{"compound": "Fe3Al2(010)", "space_group": "Fdd2, #43", "system": "t_film = 12.3 Å", "method": "HISS", "remark": "doubtful: the cells may differ in a second way, such as a distortion that only some of them made, so their differences needn't come from the stated change", "work function φ [eV]": 4.41}
{"compound": "B3 aluminium arsenide", "system": "neutral arsenic self-interstitial (As_{i}), Al-rich environment, 32 atoms per supercell", "method": "DFT-r2SCAN", "E_form [eV]": 5.08}
{"compound": "Ga2TeSe", "space_group": "P-1", "method": "r²SCANh", "calculated largest energy gap near the Fermi level [eV]": 1.104, "calculated HOMO-LUMO gap [eV]": 1.104, "observed": "GaTe0.5Se0.5 (alloy, monoclinic, C2/m): band gap = 1.8 eV (nanostructure, photoluminescence)"}
{"compound": "Mg2Cr3GaS8", "space_group": "R-3m, #166", "system": "neutral chromium antisite on the magnesium site (CrMg), 28-atom supercell, elemental reference states", "method": "DFT-r2SCAN", "remark": "not the ground state", "E_form [eV]": 1.96}